Calculated properties

r2SCAN+rVV10 run on GaBr2I (P-1) finished: volume = 34.7 Å³/atom
PET-OMat-S (machine-learned potential) run on AuGeAs (P3m1) (remark: doubtful: it relaxed to a cell whose proportions differ from the given one's by over 8%) finished: volume = 19.6 Å³/atom
DFT-r2SCAN run on aluminum arsenate (Cmmm, #65) finished: volume = 8.9 Å³/atom [experimental value: AlAsO4 (P3121): volume = 13.61 Å³/atom (173 K, diffraction)]
r2SCAN+D3(BJ) run on Cu2ZnSnSe4 (I-42m), +1% biaxial strain in the (110) plane finished: volume = 23.0 Å³/atom [experimental value: unstrained Cu2ZnSnSe4 (I-42m): volume = 22.93 Å³/atom (diffraction)]
DFT-r2SCAN run on ordered Mg₀.₇₅Zn₀.₂₅S (P4/mmm, #123) finished: volume = 17.2 Å³/atom
rVV10 run on chromium diselenide (R-3m, #166) finished: volume = 21.4 Å³/atom
vdW-DF run on NbNi2 (Fd-3m) finished: volume = 13.5 Å³/atom
HSEsol run on Mg₄Rh₃Ni (R-3m, #166) finished: volume = 14.1 Å³/atom
HSE12s run on cobalt phosphosulfide (Pmn2₁, #31) finished: volume = 13.5 Å³/atom
DFT-r2SCAN run on body-centered cubic barium, (001) in-plane biaxial strain of +3% finished: volume = 67.4 Å³/atom [experimental value: unstrained Ba (Im-3m): volume = 63.44 Å³/atom (300 K, diffraction)]
mBEEF run on LuLiO2 (P63/mmc) finished: volume = 14.2 Å³/atom
PET-OMat-S (machine-learned potential) run on lutetium (P6₃/mmc, #194), (11-20) in-plane biaxial strain of +1% finished: volume = 29.9 Å³/atom [experimental value: unstrained Lu (P63/mmc): volume = 29.69 Å³/atom (diffraction)]
DFT-PBEsol run on zinc-blende CdS (F-43m) finished: volume = 24.7 Å³/atom [experimental value: volume = 24.81 Å³/atom (diffraction)]
PET-OMAD-S (machine-learned potential) run on Ti₂ZnGe₃ (Amm2, #38) finished: volume = 15.3 Å³/atom
PET-OMAD-S (machine-learned potential) run on Cs2HgClBr3 (Immm) finished: volume = 37.2 Å³/atom
DFT-PBEsol run on CsRbAu2O4 (Amm2), at 3 GPa finished: volume = 19.8 Å³/atom
DFT-PBEsol run on Cs₅HBrF₃ (Cm, #8) finished: volume = 31.3 Å³/atom
WC run on ditungsten nitride (P6₃/mmc, #194), (0001) in-plane biaxial strain of +1.6% finished: volume = 12.3 Å³/atom
PET-OMat-S (machine-learned potential) run on Ba₂LuPO₆ (Fm-3m, #225) finished: volume = 12.9 Å³/atom
DFT (LDA) run on fluorite-type strontium chloride (Fm-3m, #225) finished: volume = 26.1 Å³/atom [experimental value: volume = 28.23 Å³/atom (diffraction)]
M06-SX run on ordered CsSr₀.₅Ca₀.₅IBr₂ (I4/mmm, #139) finished: volume = 43.3 Å³/atom
DFT-r2SCAN run on Mg₃Zr (Cmmm, #65) finished: volume = 22.3 Å³/atom
DFT-HSE06 run on ordered In₀.₂₅Ga₀.₂₅Al₀.₅Sb₀.₅As₀.₅ (Cm, #8), uniaxial [010] strain of +1.2% finished: volume = 27.4 Å³/atom
r2SCAN+SOC run on ZrPd₈ (I4/mmm, #139) finished: volume = 15.4 Å³/atom